Computed values

Q: What does r2SCAN give for K₂Li₄S₃ in I4/mmm, #139?
A: The net magnetic moment μ is 0.0 μ_B/atom.

Task: estimate the r2SCAN+rVV10 result for Ba₄NI₂Cl₃ in C2, #5.
Answer: net magnetic moment μ 0.0 μ_B/atom

Task: estimate the r2SCAN+rVV10 result for TlLaHf₂S₆ in Pmc2₁, #26.
Answer: net magnetic moment μ 0.0 μ_B/atom

Q: What does r2SCAN+U+rVV10 give for LiVCl₃ in P6₃22, #182?
A: The net magnetic moment μ is 0.0 μ_B/atom.

Q: What does r2SCAN+U give for BiMnO₃ in Pnma, #62?
A: The net magnetic moment μ is 0.8 μ_B/atom.
Experimentally, BiMnO3 (phase not stated) has a saturation moment per atom of 0.72 μB (polycrystal, bulk).

Task: estimate the HSEsol result for Cs₃SbSe₃ in P2₁3, #198.
Answer: net magnetic moment μ 0.0 μ_B/atom

Task: estimate the PBE result for Fe₂MnSi in Fm-3m, #225.
Answer: net magnetic moment μ 0.0 μ_B/atom
Experiment gives Fe2MnSi (Fm-3m) a saturation moment per atom of 0.4625 μB (2 K, spontaneous magnetization).

Q: What does r2SCAN+rVV10 give for AgScVSe₄ in Imma, #74?
A: The net magnetic moment μ is 0.2 μ_B/atom.

Q: What does r2SCAN+rVV10 give for Tl4SnSe3S in P-1?
A: The net magnetic moment μ is 0.0 μ_B/atom.

Task: estimate the HSE06 result for NiMnS₂ in R-3m, #166.
Answer: net magnetic moment μ 0.0 μ_B/atom

Q: What does r2SCAN give for MnOsO₄ in P2₁/c, #14?
A: The net magnetic moment μ is 0.0 μ_B/atom.

Task: estimate the r2SCAN+D4 result for Bi₄Ge₅Te₁₁ in Cm, #8.
Answer: net magnetic moment μ 0.0 μ_B/atom